Simulation summary

With DFT-PBE, we obtain for ordered GaSb0.25P0.75 [P-43m] a theoretical width of the largest electronic gap close to EF of 0.342 eV and a theoretical E_gap (HOMO-LUMO) of 0.342 eV.
Calculations on Br substituting for Te (site 2 of 3) in a sheet of Bi2Sb2Se3Te3 (1 in 6) with DFT-PBEsol yield a theoretical width of the largest electronic gap close to EF of 0.365 eV and a theoretical E_gap (HOMO-LUMO) of 0.000 eV.
With rev-vdW-DF2, we obtain for Al_Sn in PbSnO2 [Imma] (with 12.5% aluminum) a theoretical width of the largest electronic gap close to EF of 0.856 eV and a theoretical E_gap (HOMO-LUMO) of 0.000 eV.
With DFT (r2SCAN), we obtain for Pb_Bi in Li3BiS3 [R3c] (with 25% lead) a theoretical width of the largest electronic gap close to EF of 2.402 eV and a theoretical E_gap (HOMO-LUMO) of 0.077 eV.
As measured, undoped GaP0.5As0.5 (alloy, F-43m) has a band gap of 2.0 eV (300 K). With RPBE, we obtain for P_As^0 in ordered GaP0.5As0.5 [P-4m2] (supercell of 32 atoms) a theoretical width of the largest electronic gap close to EF of 0.950 eV and a theoretical E_gap (HOMO-LUMO) of 0.950 eV.
With DFT-PBEsol, we obtain for Sn substituting for In in Y3InN4 [I4/mmm] (1 in 4) a theoretical width of the largest electronic gap close to EF of 0.339 eV and a theoretical E_gap (HOMO-LUMO) of 0.000 eV.
With HSE06@PBE, we obtain for S_Cl (site 2 of 2) in ordered KCl0.6Br0.4 [C2/m] (with 16.7% sulfur) a theoretical width of the largest electronic gap close to EF of 2.800 eV, a theoretical E_gap (HOMO-LUMO) of 1.934 eV, a total magnetization of the cell of 1 μ_B and a largest local magnetic moment (spin contribution) of 0.440 μ_B.
Experiment gives undoped MgF2 (P42/mnm) an optical gap of 11.8 eV (single crystal). With hybrid DFT (HSE06), we obtain for In substituting for Mg in rutile MgF2 [P42/mnm] (1 in 8) (remark: doubtful: a missing or small moment may come from starting with too little spin, or none) a theoretical width of the largest electronic gap close to EF of 6.268 eV, a theoretical E_gap (HOMO-LUMO) of 0.000 eV, a total magnetization of the cell of 0.000 μ_B and a largest local magnetic moment (spin contribution) of 0.000 μ_B.
Calculations on ordered Ge0.125Si0.875 [P-43m] with AM05 yield a theoretical width of the largest electronic gap close to EF of 0.341 eV and a theoretical E_gap (HOMO-LUMO) of 0.341 eV.
Calculations on Se_S^0 in ordered ZnSe0.25S0.75 [P-43m] (supercell of 32 atoms) with PBE0@PBE yield a theoretical width of the largest electronic gap close to EF of 3.662 eV and a theoretical E_gap (HOMO-LUMO) of 3.662 eV.
Calculations on Ga5ScN6 [R3] with DFT-PBEsol yield a theoretical width of the largest electronic gap close to EF of 2.188 eV and a theoretical E_gap (HOMO-LUMO) of 2.188 eV.
Calculations on a neutral Si vacancy in Si2CO6 [C2] (36-atom cell) with DFT-PBEsol yield a theoretical width of the largest electronic gap close to EF of 4.889 eV and a theoretical E_gap (HOMO-LUMO) of 0.074 eV.